Simulation summary

TiCoNiSi6 (P3m1) was studied in PBEsol, where its volume equals 13.9 Å³/atom.
Within PBE, Ag3Cu3Sn2 (Pmm2) is found to have a volume of 17.2 Å³/atom.
Within r2SCAN+rVV10, 1T-TiSe2 (P-3m1) (+1.6% biaxial strain in the (0001) plane) is found to have a volume of 22.5 Å³/atom. When unstrained TiSe2 (P-3m1) is measured, the volume is 21.80 Å³/atom (diffraction).
Zn3GeO4 (#8) (under an applied pressure of 6 GPa) was studied in PET-OMat-S (machine-learned potential), where its volume equals 12.5 Å³/atom.
CoCrMn2 (#25) was studied in PBE, where its volume equals 10.8 Å³/atom.
Within LDA, Sc2Zn2S5 (#164) is found to have a volume of 17.7 Å³/atom.
ordered Si0.25Ge0.75 (#160) was studied in PET-OMAD-S (machine-learned potential), where its volume equals 22.0 Å³/atom.
AlGa2InO6 (#8) was studied in MACE-MPA-0 (machine-learned potential), where its volume equals 11.5 Å³/atom.
Lu2FeLaO6 (#38) was studied in CHGNet 0.3.0 (machine-learned potential), where its volume equals 13.3 Å³/atom.
Ru2HfY (#123) (ε_biax = -3.6% in the (001) plane) was studied in PBE, where its volume equals 17.5 Å³/atom.
SnSi3CGe3 (Pm) (+2% biaxial strain in the (001) plane) was studied in PBEsol, where its volume equals 20.3 Å³/atom.
Within EAM (force field), β-Ti3Au (Pm-3n) (-2% biaxial strain in the (001) plane) is found to have a volume of 17.9 Å³/atom. Experiment gives unstrained Ti3Au (Pm-3n) a volume of 16.54 Å³/atom (diffraction).
Within WC, Pb2SbNbO6 (#123) is found to have a volume of 14.3 Å³/atom.
Ru2GeSi (P21) was studied in PBE, where its volume equals 14.0 Å³/atom.
Within PBEsol+D3(BJ), SnLiKN2 (#115) (ε_biax = +1% in the (100) plane) is found to have a volume of 16.7 Å³/atom.
zinc-blende silicon carbide was studied in LDA, where its volume equals 10.1 Å³/atom. As measured, it has a volume of 10.35 Å³/atom (diffraction).